PET-OMat-S+D3(BJ) (machine-learned potential) predicts that W4SeS7 (Cm) has a cell volume per atom of 17.9 Å³/atom. PET-OMat-S (machine-learned potential) predicts that Ta$_2$NbVO$_{10}$ (No. 6) (-0.8% (001) biaxial strain) has a cell volume per atom of 13.8 Å³/atom. EAM (force field) predicts that WMoAl$_{10}$ (No. 149) has a cell volume per atom of 17.0 Å³/atom. PET-OMat-S+D3(BJ) (machine-learned potential) predicts that GaAlBi2 (P-4m2) (-2% uniaxial strain along [001]) has a cell volume per atom of 32.1 Å³/atom. PBE gives Fe$_7$Co$_3$Pd$_3$Ni (No. 99) (+1.2% (001) biaxial strain) a cell volume per atom of 12.6 Å³/atom. PBEsol predicts that Ba2TiSnO6 (Fm-3m) (at 6 GPa) has a cell volume per atom of 12.9 Å³/atom. r2SCAN predicts that Rb$_5$AgTe$_3$ (No. 189) (under 4 GPa pressure) has a cell volume per atom of 36.9 Å³/atom. PBEsol gives Hf$_2$ZrTiO$_8$ (No. 3) (-0.8% axial strain in the [001] direction) a cell volume per atom of 13.3 Å³/atom. PET-OMat-S (machine-learned potential) gives Sc2InAl3N6 (Cm) (-3% biaxial strain in the (001) plane) a cell volume per atom of 10.2 Å³/atom. PET-MAD-S 1.6+D3(BJ) (machine-learned potential) gives tungsten(IV) sulfide (WS$_2$) (No. 194) a cell volume per atom of 18.0 Å³/atom. Measurements on it find a volume of 17.68 Å³/atom (diffraction). PET-OMat-S (machine-learned potential) predicts that Nb2VRe (P2/m) (+2% uniaxial strain along [010]) has a cell volume per atom of 16.2 Å³/atom. PBE+D3(BJ) gives Ta2WNbSe8 (P3m1) a cell volume per atom of 21.0 Å³/atom.